Calculated properties

rhombohedral Sc3GaO6 (R3, No. 146) was studied in r²SCAN, where its calculated band gap equals 4.8 eV.

Within PBE+D4, wurtzite aluminum antimonide (under biaxial strain of -2.4% in the (0001) plane) is found to have a volume of 28 Å³ per atom. Experimentally, unstrained AlSb (F-43m) has a volume of 28.86 Å³/atom (diffraction).